First-principles data

## ZrRuN2 (space group R-3m)
PBE results
theoretical Eg: 0.41 eV

## trigonal LiAlS2 (space group P3m1)
GW (G0W0 from PBE) results
theoretical Eg: 3.22 eV

## beta-Si3N4 (space group P6_3/m), +2.25% [0001]/[11-20] shear strain
GFN1-xTB (tight binding) results
theoretical Eg: 4.86 eV
measured: unstrained Si3N4 (amorphous): band gap 5.0 eV (298 K)

## GaAlAs2 (space group P3m1), +1.5% biaxial strain in the (0001) plane, other dimensions held
HSE06@PBE results
theoretical Eg: 1.32 eV

## cubic SrZrPt4 (space group F-43m), +1.5% isotropic strain within the (110) plane
AM05 results
theoretical Eg: 0.00 eV

## tetragonal InGa3Al2P6 (space group P-4m2)
GW (G0W0 from PBE) results
theoretical Eg: 1.98 eV

## monoclinic GaAlO3 (space group Cm), +2% strain applied along the [010] axis
HSE06@PBE results
theoretical Eg: 4.60 eV
measured: GaAlO3 (alloy, R-3c): band gap 6.45 eV (film, XPS energy-loss onset)

## Cd3SeTe2 (space group Imm2), +1.5% biaxial strain in the (001) plane
HSE06@PBE results
theoretical Eg: 1.27 eV